Simulation summary

Crystal, Symmetry, System, measured, Functional, Remark, Largest local magnetic moment (spin contribution) [μB]
FeNiI4, -, 2D sheet, -, revPBE, "doubtful: the moment doesn't fit the electron count, so bands are partly filled on this k-mesh", 3.434
MgZnSn4O10, Amm2, "In incorporated on the Sn sublattice (In_Sn) (site 1 of 2), 1 of 12 replaced", -, GGA-PBE, -, 0.128
CrSiTe3, R-3, -, "ordered moment = 2.8 μB (rhombohedral van der Waals layered, single crystal, for Cr, 2 K, isothermal magnetization)", rev-vdW-DF2, -, 3.023
tetragonal scheelite BiVO4, I41/a, "neutral O vacancy, 24-atom cell", -, GGA-PBEsol, doubtful, 0.824
VMn2AlO6, R3, -, -, r²SCAN, not the ground state, 3.839
Mg2VBr6, P-31m, -, -, r²SCAN, -, 2.671
Bi2Sb2SeTe5, -, "neutral Te-site vacancy (V_Te) (site 3 of 5) in a sheet, 20-atom simulation cell", -, RPBE, -, 0.007
CdMnSSe, R3m, "(11-20) face, t_film = 3.8 Å", -, GGA-PBEsol, not the ground state, 4.107
barium monoferrite (BaFe2S4), I4/m, -, -, PBEsol+U, -, 3.474
MnP2GeSe6, C2, "2D sheet, layer number N = 1", -, rev-vdW-DF2, -, 4.174
manganese ditelluride, -, "(001)-oriented slab, ~8 Å thick, outermost Mn replaced by Ti", -, GGA-PBE, -, 3.086
Al2SeS, -, "As substituting for Se in a sheet, 1 in 9", -, GGA-PBEsol, -, 0.230
CaCrF4, I4/mcm, -, -, r²SCAN, -, 3.744
K3CoF6, Fm-3m, -, -, PBE+U, -, 3.233
MgMn4O6, P-1, -, -, r2SCAN+rVV10, -, 3.794
copper chromium disulfide, R3m, -, "ordered moment = 2.37 μB (for Cr, by neutron diffraction)", revPBE, -, 2.900